First-principles data

OFR2 gives AlCuMgPt [F-43m, no. 216] a volume of 14.2 A^3/atom.
PBEsol predicts that Ge2SnTe4 [C2/m, no. 12] has a volume of 29.0 A^3/atom.
PBEsol predicts that NiMnCr4Se8 [F-43m] (remark: doubtful) has a volume of 19.3 A^3/atom.
r2SCAN predicts that ordered CuGaS0.5Se1.5 [C2, no. 5] has a volume of 21.0 A^3/atom.
r2SCAN predicts that Ge2Pt3SiTi3 [P3m1, no. 156] has a volume of 17.3 A^3/atom.
PBEsol gives RhBiS [P213] a volume of 19.1 A^3/atom.
PBEsol gives ordered Cs0.5Li0.5AuF4 [Imm2, no. 44] a volume of 18.0 A^3/atom.
PET-OMat-S (machine-learned potential) gives Cs4Na2Li2TeSe3 [Fmm2] (at 4.5 GPa) a volume of 28.7 A^3/atom.
HISS predicts that AgBSe2 [C2/m] has a volume of 20.6 A^3/atom.
r2SCAN gives AlAsGa2S3 [Cm, no. 8] a volume of 22.5 A^3/atom.
PBEsol predicts that Nb2Co3Al [Cmmm] has a volume of 13.0 A^3/atom.
r2SCAN+D3(BJ)-ATM gives YSeO3F [P21/m] (-0.75% uniaxial strain along [100]) a volume of 16.5 A^3/atom.
r2SCAN+SOC gives AuPd4Sn [C2/m, no. 12] (-0.75% [001] uniaxial strain) a volume of 16.0 A^3/atom.
PET-MAD-S 1.6 (machine-learned potential) predicts that ordered Al0.75In0.25Se [Pm-3m, no. 221] (-0.8% [110] uniaxial strain) has a volume of 21.2 A^3/atom.
In experiments on YIn3 (Pm-3m), the volume is 24.33 Å³/atom (diffraction). HSE06 predicts that YIn3 [P63/mmc] has a volume of 24.8 A^3/atom.
PET-OMat-S (machine-learned potential) gives As4B5N [Imm2, no. 44] a volume of 12.2 A^3/atom.
TM predicts that SiTaTi [P4/nmm, no. 129] has a volume of 16.4 A^3/atom.
optPBE-vdW gives Br3MgPZn2 [Pm, no. 6] a volume of 28.1 A^3/atom.
PET-OMAD-S (machine-learned potential) gives Sc5Al2N7 [R-3m] (+1.5% biaxial strain in the (0001) plane) a volume of 10.6 A^3/atom.
Measurements on unstrained AlAs (F-43m) find a volume of 22.67 Å³/atom (diffraction). PET-OMat-S (machine-learned potential) predicts that WZ AlAs (-2.4% [0001] uniaxial strain) has a volume of 23.2 A^3/atom.
PBEsol predicts that AlNbPd2 [P4/mmm, no. 123] (pressurized to 2 GPa) has a volume of 14.7 A^3/atom.
MACE-MPA-0 (machine-learned potential) predicts that Ti2Pt2Cu2InAl [P-4m2] has a volume of 15.3 A^3/atom.
r2SCAN+rVV10 gives CSi5 [P3m1, no. 156] ((0001) biaxial strain, ε = +0.8%) a volume of 16.9 A^3/atom.
PBEsol+D3(BJ) gives ClCs2F3KRb [Pm, no. 6] a volume of 25.6 A^3/atom.
r2SCAN predicts that AuCuGa2Te4 [I-42m, no. 121] has a volume of 28.7 A^3/atom.
PBEsol gives NbO6Sr2Ti [I4/m, no. 87] (+1% [110] uniaxial strain) a volume of 12.4 A^3/atom.
PBEsol gives IrSr2Zn [Amm2, no. 38] a volume of 26.8 A^3/atom.
PBEsol gives AsBrSr2 [R-3m, no. 166] ((0001) biaxial strain, ε = +2.4%) a volume of 32.7 A^3/atom.
r2SCAN gives Mn5Fe [P-62m] a volume of 10.3 A^3/atom.
r2SCAN gives AgNbO4Rb2 [I-4, no. 82] a volume of 19.5 A^3/atom.
PBEsol gives Ca5Mg [P-6m2] a volume of 37.8 A^3/atom.
MACE-MPA-0 (machine-learned potential) predicts that ordered Sr0.5Ca0.5SnO3 [Amm2, no. 38] has a volume of 13.2 A^3/atom.